Simulation summary

| compound | symmetry | measured | theory | V/N [Å³ per atom] |
|---|---|---|---|---|
| tetragonal MgRh4Zn2Ge | P4/mmm | - | r²SCAN | 13.6 |
| orthorhombic TaNbCoSi2 | Imm2 | - | HSE06 | 13.8 |
| tetragonal HfZr5Au2N2 | I4/mmm | - | GGA-PBEsol | 17.1 |
| tetragonal Sc4SiGeO10 | I-4m2 | - | r²SCAN | 12.9 |
| monoclinic Hf6Ta2Si2GeC | C2 | - | GGA-PBEsol | 16.7 |
| orthorhombic Cu2SnTe3 | Imm2 | - | GGA-PBEsol | 28.0 |
| zinc-blende scandium nitride | - | ScN (Fm-3m): volume 11.39 Å³/atom (diffraction) | r²SCAN | 14.5 |
| tetragonal NiAuSn4 | P4/mmm | - | r²SCAN | 22.7 |
| orthorhombic Co6HfZr2Si6 | Fmmm | - | SevenNet-0 (machine-learned potential) | 13.5 |
| monoclinic Y2TiMnGa2B | Cm | - | MACE-MPA-0 (machine-learned potential) | 18.7 |
| tetragonal zirconium monosulfide | I4_1md | ZrS (P4/nmm): volume 19.88 Å³/atom (diffraction) | GFN1-xTB (tight binding) | 19.9 |
| tetragonal Ga3Al2N2P3 | I-4m2 | - | GGA-PBEsol | 16.0 |
| orthorhombic Ca2Mg2CuSe5 | Imm2 | - | PET-MAD-S 1.6 (machine-learned potential) | 22.2 |
| monoclinic Be3HgMgZnTe6 | Cm | - | HSE06 | 27.3 |
| monoclinic La2Cu2O5 | C2/m | La2Cu2O5 (Pbam): volume 12.44 Å³/atom (10 K, diffraction) | GGA-PBEsol | 13.8 |
| tetragonal Nb8Sn | I4/mmm | - | MACE-MPA-0 (machine-learned potential) | 18.7 |